RbAlO2 (Fd-3m): calculated and measured properties

Lattice constant a. Calculations give 8.044 Å with GGA-PBEsol and 8.115 Å with GGA-PBE. Experiment gives 7.91 Å (diffraction).

Volume. Calculations give 16.31 Å³/atom with PET-OMAD-S (machine-learned potential), 16.15 Å³/atom with r²SCAN, 17.24 Å³/atom with RPBE, 15.8 Å³/atom with HSE06+D3, 16.64 Å³/atom with CHGNet 0.3.0 (machine-learned potential), 16.8 Å³/atom with PW91, 15.75 Å³/atom with DFT-LDA, 16.2 Å³/atom with HSE, 16.38 Å³/atom with SevenNet-0+D3(BJ) (machine-learned potential), 16.11 Å³/atom with PET-MAD-S 1.6 (machine-learned potential), 16.27 Å³/atom with GGA-PBEsol, 16.7 Å³/atom with GGA-PBE, 16.69 Å³/atom with PET-OMat-S (machine-learned potential) and 16.22 Å³/atom with LAK. Experiment gives 15.47 Å³/atom (diffraction).